Computed values

* 1T-SnSe2 (P-3m1): MACE-MPA-0+D3(BJ) (machine-learned potential) cell volume per atom 25.8 Å³/atom; vs experimental value: volume 25.73 Å³/atom (diffraction)
* Ru$_3$Ir$_2$Co (C2/m, #12), +1% (100) biaxial strain, out-of-plane dimension fixed: DFT-PBEsol net magnetization 0.11 Bohr magnetons per atom
* Co$_2$Ni$_3$Si$_{10}$ (R$\bar{3}$m, #166), +1.5% [0001] uniaxial strain: DFT-PBEsol cell volume per atom 12.8 Å³/atom
* SiO2 (P6222), +1% uniaxial strain along [0001], other dimensions held: DFT-r2SCAN m$_e$* 0.52 m_0; vs experimental value: SiO2 (amorphous): electron mass 0.5 m_e (film, tunnelling effective mass, thermally grown thin oxide, Fowler-Nordheim tunnelling)
* half-Heusler HfNiSn, -1.5% [111] uniaxial strain: GW (G₀W₀@PBEsol) calculated direct gap E$_g$,dir 1.748 eV
* B$_4$PSb$_3$ (Amm2, #38): DFT-PBE cell volume per atom 16.6 Å³/atom
* 3C-SiC, (001) biaxial strain, ε = +1%: PBEsol+D3 cell volume per atom 10.5 Å³/atom; vs experimental value: unstrained SiC (F-43m): volume 10.35 Å³/atom (diffraction)
* NbWO4 (Cmmm): DFT-PBE (remark: without LO-TO splitting) highest-frequency Γ mode without LO–TO splitting 658 cm^-1
* Ge$_4$Si (Imma, #74), -2.25% (010) biaxial strain, out-of-plane dimension fixed: DFT-PBEsol mean nearest-neighbor separation 2.392 Å, minimum first-shell distance around Ge 2.393 Å, d$_{max}$ from Ge to its first coordination shell 2.423 Å
* GeSi5C6 (P3m1): DFT-PBEsol m$_e$* 0.46 m_0
* zinc-blende AlSb, (001) biaxial strain, ε = -1.5%: DFT (LDA) total energy per atom referenced to zero strain 3.635 meV atom⁻¹, ⟨σ$_∥$⟩ (tension positive) -1.325 GPa
* rock-salt AgBr: GW (G₀W₀@PBE) calculated direct gap E$_g$,dir 3.684 eV; vs experimental value: AgBr (phase not stated): smallest direct gap 4.44 eV (4.2 K, exciton peak plus binding energy, optical absorption)